First-principles data

## BiSbTe<sub>3</sub> [#12], ultrathin sheet, 1 layer
PBE+D3 results
CBM depth below vacuum: 4.28 eV

## Mg2SnSiN4 [I-4], (100) surface, 9.4 Å film
r2SCAN+D3(BJ) results
ionization energy: 5.31 eV

## Ga<sub>3</sub>Te<sub>2</sub>Se [#8], ultrathin sheet, 1 layer
HSE06@PBE results
calculated direct band gap: 2.075 eV
measured: Ga3Te2Se (alloy, C2/m): band gap 1.78 eV (nanostructure, room-temperature photoluminescence)

## InGa4AlN6 [P3m1], neutral N vacancy (site 4 of 6), 36-atom cell, from the pure elements
PBEsol results
formation enthalpy: 3.83 eV

## Hf<sub>2</sub>ZrTiO<sub>8</sub> [#6]
B3LYP results
calculated largest spacing between adjacent energy levels near the Fermi level: 4.903 eV
calculated energy separation between the highest filled and lowest empty states: 4.903 eV

## Ga<sub>4</sub>AlAs<sub>5</sub> [#8]
PBE results
min. internuclear distance: 2.484 Å

## NaCl-type calcium monoselenide, tellurium substituting for selenium, 1 in 16
SevenNet-0 (machine-learned potential) results
substitutional energy: 0.92 eV

## ordered In₀.₅Ga₀.₅AlO₃ [Cm, No. 8]
PBE results
E<sub>f</sub>: -2.31 eV/atom

## Mg<sub>2</sub>Hg<sub>2</sub>ZnTe<sub>5</sub> [#8]
PET-OMat-S (machine-learned potential) results
remark: without LO-TO splitting
maximum zone-center phonon frequency (no LO-TO splitting): 250 cm-1

## 1T-titanium(IV) telluride [#164], ultrathin sheet, 1 layer
LDA results
work function φ: 4.97 eV
measured: TiTe2 (1T-CdI2 type, P-3m1): work function 5.5 eV ((001) face, very-low-energy electron diffraction)

## MoSn<sub>3</sub>S<sub>8</sub> [#166], aluminum substituting for tin, 1 in 6
LDA results
remark: doubtful
electronic DOS in a window of about ±0.4 eV centered on the Fermi energy: 0.406 states/eV per atom

## CuGaSSe [#9], (010) surface, 7.8 Å film
PBE results
surface energy per unit area: 0.34 J m⁻²

## FeRu [Fd-3m], (001) surface, 3.7 Å film
r2SCAN+rVV10 results
remark: not the ground state
electronic DOS in a window of about ±0.2 eV centered on the Fermi energy: 1.176 states/eV per atom
spin polarization near E<sub>F</sub>: -7.07 %
largest atomic spin magnetic moment: 2.953 Bohr magnetons

## sulphur [#152], antimony on a lattice site, 1 in 27
vdW-DF-cx results
remark: doubtful: it includes the strain energy of another functional's geometry
substitutional energy: 0.73 eV

## WMoS4 [P-6m2], neutral Mo vacancy, 24-atom cell
PBE+rVV10L results
remark: doubtful: the moment doesn't fit the electron count, so bands are partly filled on this k-mesh
total magnetization of the cell: 1.811 Bohr magnetons
largest atomic spin magnetic moment: 0.257 Bohr magnetons

## NiTeSe [#156], (11-20) surface, 7.4 Å film
PBEsol results
electronic DOS in a window of about ±0.2 eV centered on the Fermi energy: 0.636 states/eV per atom